Calculated properties

When IrPdGe (space group #129) is calculated with r²SCAN, the lattice parameter a is 3.891 Å and the cell parameter along the c axis is 6.256 Å.
We ran GGA-PBEsol on the (10-10) surface of CoSe (space group P63/mmc) (9.2 Å film) and found that its calculated energy gap is 0.00 eV.
When Cd₂SeTe (space group #156) is calculated with GGA-PBE (remark: doubtful: it includes the strain energy of another functional's geometry), the ΔEf is -0.52 eV atom⁻¹.
When a two-dimensional crystal of BN (space group #42) (3 layers) is calculated with GLLB-SC, the calculated lowest direct bandgap is 7.045 eV. Experimentally, BN (hexagonal layered, P63/mmc) has a smallest direct gap of 6.36 eV (film, 300 K, photocurrent excitation spectroscopy).
When the (112̄0) BaAu₂ surface (space group #191) (12.0 Å film) is calculated with GGA-PBEsol, the surface energy σ is 0.73 J/m^2.
We ran BLYP+D3 on sodium replacing strontium in SrInAs (space group #156) (11.1% Na) and found that its calculated max. energy gap near EF is 0.482 eV and its calculated HOMO-LUMO energy gap ΔEHL is 0.000 eV.
When the (112̄0) Al₂O₃ surface (space group #160) (7.5 Å film) is calculated with r²SCAN, the calculated energy gap is 3.97 eV. In experiments on bulk Al2O3 (phase not stated), the band gap is 8.8 eV (approximate).
We ran HSE06@PBE on InGaSe₂ (space group #6) and found that its calculated energy gap is 1.10 eV.
When FePtNi2 (space group Pmmm) is calculated with PET-OMat-S (machine-learned potential), the lowest zone-center optical phonon frequency (negative if imaginary) is 113.2 1/cm.
When the (010) Zn₃S₂Se surface (space group #44) (11.6 Å film) is calculated with r²SCAN, the calculated energy gap is 2.52 eV.
We ran GGA-PBE on the (101) TiMo₅ surface (space group #123) (12.0 Å film) and found that its work function Φ is 3.75 eV.
When Si substituting for N (site 2 of 4) in ScAl3N4 (space group Pm) (12.5% Si) is calculated with GGA-PBEsol, the lattice parameter a is 5.433 Å, the cell length b is 3.211 Å, the cell parameter along the c axis is 5.776 Å, the mean dopant-site bond length (CN = 4) is 2.295 Å and the volumetric strain based on volume per atom is 11.31 %.
When Sb substituting for Se in a sheet of HfSe2 (under -0.8% of biaxial strain in its plane, 1 in 24) is calculated with GGA-PBEsol, the work function Φ is 5.43 eV.
When the neutral oxygen interstitial in CdZn₁₁ (space group #25) (24-atom cell) is calculated with GGA-PBE, the D(E) averaged from about 0.4 eV below to about 0.4 eV above EF is 0.258 states/eV per atom.
We ran WC on Ga₄Te₃S (space group #156) and found that its calculated max. energy gap near EF is 0.462 eV and its calculated HOMO-LUMO energy gap ΔEHL is 0.462 eV.
We ran r²SCAN on ZrSnSe4 (space group P2/m) and found that its D(E) averaged from about 0.2 eV below to about 0.2 eV above EF is 0.168 states/eV per atom.
When copper replacing zinc in MgZnSiO₄ (space group #74) (1 in 4) is calculated with PBE+D3(BJ), the total spin magnetic moment of the cell is 1 μB and the maximum local spin moment is 0.734 μB.
When the (001) surface of LiScO2 (space group P41212) (8.2 Å film) is calculated with rSCAN, the ionization potential (IP) is 5.30 eV.
We ran GGA-PBE on the (101̄0) HgS surface (space group #186) (7.2 Å film) (remark: doubtful: it includes the strain energy of another functional's geometry) and found that its surface energy σ is 0.19 J/m^2.
We ran GGA-PBEsol on Al₂Ga₂P₃As (space group #8) and found that its calculated energy gap is 1.38 eV.
We ran LDA on the (010) Pt₂GeSi surface (space group #11) (7.4 Å film) and found that its work function Φ is 5.00 eV.
We ran LDA on the (001) theta-CuGa₂ surface (space group #123) (11.5 Å film) and found that its work function Φ is 4.99 eV.
When HfTiN₂ (space group #129) is calculated with PET-OMAD-S (machine-learned potential), the volume per atom is 10.5 Å3/atom.
When the (010) surface of HfMoP2 (space group Imm2) (6.8 Å film) is calculated with GGA-PBEsol, the work function Φ is 4.66 eV.